First-principles data

When ZrAlCN in #123 (+1.5% biaxial strain in (001), no Poisson relaxation) is calculated with GGA-PBEsol, the mean nearest-neighbour distance is 2.242 angstrom, the minimum first-shell distance around Al is 2.242 angstrom and the longest Al bond length in the first coordination shell is 2.264 angstrom.
We ran GGA-PBEsol on the Ir-Ag-Cu-Al compound Ir₂AgCuAl₁₂ in #156 (P = 15 GPa) and found that its density of states N(E) averaged over approximately E_F ± 0.4 eV is 0.342 states/eV per atom.
When Zn₂SSe in #115 (uniaxially strained by -1% along [100]) is calculated with Stillinger-Weber (force field), the atomic volume is 21.4 Å^3/atom.
We ran r2SCAN meta-GGA on indium aluminum gallium oxide (InAlGa₂O₆) in #8 (uniaxially strained by +2.4% along [100]) and found that its atomic volume is 10.8 Å^3/atom.
When SrZrO3 (Pnma) is measured, the bulk modulus is 157 GPa (powder, quoted from McKnight et al. and Knight and Bull). When cubic strontium zirconate in #221 is calculated with GGA-PBE, the incompressibility is 153 GPa.
We ran PET-OMAD-S (machine-learned potential) on TaK₂SbO₆ in #225 and found that its lowest zone-center optical phonon frequency (negative if imaginary) is 138.4 cm^-1.
When NbTaAsP in #44 (uniaxially strained by +1% along [100]) is calculated with GGA-PBE, the longest Ta bond length in the first coordination shell is 2.628 angstrom and the mean ε_trans is -0.311 %.
When the Sr-Au compound SrAu₂ in #191 ((0001) in-plane biaxial strain of -1%) is calculated with PBE+D3(BJ) (remark: without LO-TO splitting), the maximum zone-center phonon frequency (no LO-TO splitting) is 137 cm^-1.
As measured, Ca2RuO4 (Pbca) has a volume of 12.69 Å³/atom (diffraction). We ran GGA-PBEsol on Ca2RuO4 in Cmce (remark: doubtful) and found that its atomic volume is 12.2 Å^3/atom.
We ran GGA-PBEsol on B₂NP in #160 and found that its incompressibility is 223 GPa.
When Y₂SbTe₂S in #164 is calculated with DFT-LDA, the formation enthalpy is -1.17 eV atom⁻¹.
When barium calcium titanium oxide (BaCaTi₂O₆) in #123 (ordered P4/mmm structure with 67% unlike-atom pairs) is calculated with PET-OMAD-S (machine-learned potential), the atomic volume is 11.9 Å^3/atom.
As measured, YAlO3 (orthorhombic distorted perovskite (Pbnm), Pnma) has an electronic permittivity of 3.625 (single crystal, along b, 300 K, spectroscopic ellipsometry). When cubic perovskite YAlO3 in Pm-3m is calculated with GGA-PBE, the lowest zone-center optical phonon frequency (negative if imaginary) is -93.39 cm^-1 and the average high-frequency dielectric constant is 4.658.
We ran GGA-PBEsol on the Au-Cd compound AuCd in #221 (lattice fixed to that of AuZn) and found that its density of states N(E) averaged over approximately E_F ± 0.2 eV is 0.219 states/eV per atom.
When ruthenium nickel silicide (RuNi₃Si₄) in #6 (+1% biaxial strain in (001), no Poisson relaxation) is calculated with GFN1-xTB (tight binding), the strain energy per atom is 2.391 meV atom⁻¹ and the direction-averaged in-plane stress σ_ip (positive for tension) is 2.300 GPa.
When Sc2GeSiO7 in Cm is calculated with r2SCAN meta-GGA, the calculated density is 3.817 g/cm³, the mean nearest-neighbour distance is 1.746 angstrom, the lattice parameter a is 6.527 angstrom, the b lattice parameter is 8.599 angstrom, the cell length c is 4.809 angstrom and the ∠(a, c) of the conventional cell is 102.7 deg.
When MoSn2S6 in R-3 (-0.5% uniaxial strain along [0001]) is calculated with rev-vdW-DF2, the strain energy per atom is 0.039 meV atom⁻¹ and the σ_uniaxial (tensile > 0) is -0.120 GPa.
We ran GGA-PBE on the Fe-Co compound FeCo₉ in #187 (uniaxially strained by +3% along [1-100]) and found that its density of states N(E) averaged over approximately E_F ± 0.2 eV is 0.954 states/eV per atom, its spin polarisation near the Fermi level is -64.47 %, its maximum local spin moment is 2.428 μ_B, its strain energy per atom is 5.753 meV atom⁻¹ and its σ_uniaxial (tensile > 0) is 5.841 GPa.
When scandium fluoride in #167 is calculated with PW91, the theoretical bandgap is 6.40 eV.
When Na₃AsP₂H₁₈ in #164 ((10-10) in-plane biaxial strain of +0.75%) is calculated with PET-MAD-S 1.6 (machine-learned potential), the atomic volume is 9.2 Å^3/atom.
In the lab, Ge (Fd-3m) shows a shear modulus of 54.5 GPa (isotropic aggregate from single-crystal elastic constants), a Young's modulus of 132 GPa, a Poisson's ratio of 0.207 (isotropic average of measured elastic constants), a microindentation hardness of 7.644 GPa and a longitudinal speed of sound of 5400 m/s (low frequency). We ran PET-OMAD-S (machine-learned potential) on germanium-IV and found that its arithmetic mean of the Voigt and Reuss shear moduli is 30.14 GPa, its aggregate Young's modulus Y (VRH) is 77.50 GPa, its energy with respect to the hexagonal diamond structure is 101.1 meV atom⁻¹, its Hill-averaged Poisson ratio is 0.286, its H_V (empirical estimate) is 4.551 GPa and its v_L (polycrystal) is 4.169 km s⁻¹.
Experimentally, Ta (Im-3m) has a volume of 18.06 Å³/atom (diffraction). When body-centered cubic tantalum is calculated with GGA-PBEsol, the atomic volume is 17.7 Å^3/atom.
We ran RPBE on magnesium germanium nitride in #14 ((010) in-plane biaxial strain of -2%) and found that its atomic volume is 12.9 Å^3/atom.
When titanium tin niobium sulfide (TiSnNbS₆) in #156 (uniaxially strained by +2% along [11-20]) is calculated with PBE+D3(BJ), the mean ε_trans is -0.425 %.